DFT results

| compound | symmetry | case | observed | functional | remark | result |
|---|---|---|---|---|---|---|
| trigonal Pt₂Cr₃N₂ (0001) | P3̄m1, no. 164 | no spin | - | DFT-PBEsol | - | workfunction 5.42 eV |
| tetragonal Ni₂SrGe₂ | I4/mmm, no. 139 | - | - | DFT-PBEsol | - | bulk elastic modulus 82 GPa |
| Rb2SnSi3O9 | P63/m | - | - | a fit to the RPA's screening (on r²SCAN's bands) | - | inverse screening radius 1.39 Å⁻¹ |
| tetragonal Ti₆GeSi | P4̄, no. 81 | - | - | DFT-r2SCAN | - | density ρ 4.85 g cm⁻³; formation energy ΔE_cp relative to the most competing phases 17 meV/atom; cohesive energy 5.09 eV/atom; density of states at the Fermi level 0.66 per eV per atom |
| tetragonal CrMgCa₂N₄ | I4̄, no. 82 | - | - | r²SCAN+rVV10 | - | magnetization M 0.00 μ_B/atom |
| PbSbTeSeI | P321 | - | - | DFT-HSE06 | - | theoretical energy gap 1.00 eV |
| cubic GaCoFeGe | F4̄3m, no. 216 | - | - | DFT-r2SCAN | - | density ρ 8.95 g cm⁻³; formation energy ΔE_cp relative to the most competing phases 213 meV/atom; cohesive energy 3.98 eV/atom; density of states at the Fermi level 0.29 per eV per atom |
| rhombohedral WNaSiBP₄ | R3m, no. 160 | - | - | DFT-r2SCAN | - | volume per atom 16.4 A^3/atom |
| orthorhombic Ga₁₁Os₂₅Hf₁₉ | Fmm2, no. 42 | - | - | DFT-r2SCAN | - | rigidity modulus 131 GPa; elastic modulus (E) 330 GPa |
| triclinic Pt₄Br₅F₁₁ | P1, no. 1 | - | - | r²SCAN+rVV10 | - | ΔE_f -1.13 eV/atom |
| monoclinic W₂As₃ | C2/m, no. 12 | - | - | DFT-r2SCAN | - | density ρ 11.09 g cm⁻³; formation energy ΔE_cp relative to the most competing phases 63 meV/atom; cohesive energy 4.94 eV/atom; density of states at the Fermi level 0.25 per eV per atom |
| Co2GaO6 | P42/mnm | - | - | DFT-r2SCAN | - | max. atomic moment 0.76 μB; μ_0M 0.43 T; absolute value of the spin polarization at E_F 100 %; FM stabilisation energy against the most favourable competing order 33 meV per magnetic atom |
| hexagonal Rh₆KB₃ | P6̄2m, no. 189 | - | - | DFT-r2SCAN | - | volume per atom 16.9 A^3/atom |
| rhombohedral ZnSmAsO | R3̄m, no. 166 | - | ZnSmAsO (P4/nmm): band gap = 1.9 eV (optical) | HSEsol | 4f levels left out | theoretical energy gap 1.46 eV |
| orthorhombic MnCoSiO₄ | Pnma, no. 62 | - | - | r²SCAN+U | - | bulk elastic modulus 137 GPa |
| orthorhombic Al₂CdSiP₄ | Pmn2₁, no. 31 | Ag substituting for Cd (Ag_Cd) | - | the study of a defect (r²SCAN+rVV10, against HSE06's band edges) | - | E_form (mid-gap Fermi level, growth conditions favoring the defect) 0.38 eV |